First-principles data

At the PET-OMat-S (machine-learned potential) level, Na2Li2SSe [P4mm] shows a minimum optical phonon frequency ω_min at the Γ point (imaginary modes negative) of 108.0 1/cm, an average lattice thermal conductivity at 300 K of 2.311 W/m·K, a lattice thermal conductivity perpendicular to the c axis at 300 K of 2.625 W/m·K, a lattice thermal conductivity parallel to c (300 K) of 1.684 W/m·K and an average κL at 300 K (isotopically pure) of 2.359 W/m·K.
According to HSE, C1 Ge3 Pb2 Zr2 [Pmm2, #25] has a minimum optical phonon frequency ω_min at the Γ point (imaginary modes negative) of -104.4 1/cm.
According to rVV10, GeBi2Te4 [R-3m] (-3.6% uniaxial strain along [1-100]) has an atomic volume of 33.5 Å³/atom. Measurements on unstrained GeBi2Te4 (R-3m) find a volume of 29.61 Å³/atom (diffraction).
According to GGA-PBEsol, Ag1 Ba1 Br2 I1 [C2/m, #12] has a heat of formation of -1.48 eV per atom.
According to r2SCAN+D3(BJ), As1 Br3 Zn3 [Pm, #6] has a minimum optical phonon frequency ω_min at the Γ point (imaginary modes negative) of 41.10 1/cm, an ε∞ (isotropic average) of 4.751 and a long-wavelength refractive index n∞ averaged over polarisation directions of 2.180.
At the LDA level, 3R-AgInO₂ (uniaxial ε_[112̄0] = +2%, ε⊥ = 0) shows a computed direct gap Eg,dir of 0.972 eV. Experimentally, unstrained AgInO2 (3-layer polytype, R-3m) has a smallest direct gap of 3.0 eV (powder, diffuse reflectance).
At the rSCAN level, Mg2Hg4Se5S [Cm] shows a hole conductivity effective mass (directional harmonic mean) of 0.171 mₑ.
According to r²SCAN, Bi1 Mn2 [P4/nmm, #129] (remark: not the ground state; doubtful; without LO-TO splitting) has a top zone-centre optical mode of 178 1/cm.
According to r²SCAN, In1 Ni1 Sn1 [F4̄3m, #216] (remark: without LO-TO splitting) has a top zone-centre optical mode of 179 1/cm.
According to r2SCAN+rVV10, PbBr2 [P3m1] (remark: doubtful) has a unit cell dimension c of 18.77 Å.
According to PET-OMAD-S (machine-learned potential), Ag1 Au4 In1 [C2/m, #12] (uniaxial strain ∥ [001]: -1.6%) has a strain energy of 0.866 meV atom⁻¹ and a uniaxial stress (tension positive) of -1.025 GPa.
At the r²SCAN level, Bi2TeO6 [Ccce] shows a heat of formation of -1.16 eV per atom.
At the GGA-PBEsol level, B4 Nb1 Ti1 [P6/mmm, #191] shows an intrinsic resistivity at 300 K of 5.3 micro-ohm cm.
At the HSE level, TiSi3C4 [Pmm2] shows a computed band gap Eg of 2.17 eV.
According to HSE, As1 Ir1 La1 [I4₁md, #109] (+2% (100) biaxial strain) has a D(E) averaged from about 0.2 eV below to about 0.2 eV above EF of 0.382 states/eV per atom, a strain energy of 4.667 meV atom⁻¹ and a mean biaxial stress (tension positive) of 2.369 GPa.
According to r²SCAN, InGa6P7 [Imm2] (+1.6% biaxial strain in the (001) plane) (remark: without LO-TO splitting) has a top zone-centre optical mode of 378 1/cm.
According to r2SCAN-L, Ge1 Si3 Ta1 W1 [P4mm, #99] (-0.8% (100) biaxial strain) has a D(E) averaged from about 0.2 eV below to about 0.2 eV above EF of 0.223 states/eV per atom.
According to r²SCAN, BaCdOSe [P63mc] (+1.5% biaxial strain in the (0001) plane) has an ε(0) of 11.5.
According to HSE, Cd2 La1 Pt2 [I4/mmm, #139] (fixed LaPt₂Sn₂ cell) has a computed band gap Eg of 0.00 eV.
At the r²SCAN level, Ga2 Na2 Se1 Te3 [C2, #5] shows an atomic volume of 31.8 Å³/atom.
At the GGA-PBEsol level, Ga2BP3 [I-4m2] shows a polycrystalline shear wave velocity of 4.147 km/s and a θD from elastic constants of 532.4 K.
At the GGA-PBEsol level, Mg1 Se7 Zn6 [R3m, #160] (remark: doubtful) shows a lattice thermal conductivity parallel to c (300 K) of 10.62 W/m·K.
According to r²SCAN, Nb1 Ru2 Ta2 W1 [Cmmm, #65] (uniaxial strain ∥ [001]: +3%) has an atomic volume of 16.2 Å³/atom.
At the r²SCAN level, Ba2AlSi [Amm2] (remark: doubtful) shows a λep of 0.922 and a mean free path of electrons at 300 K of 2.005 nm.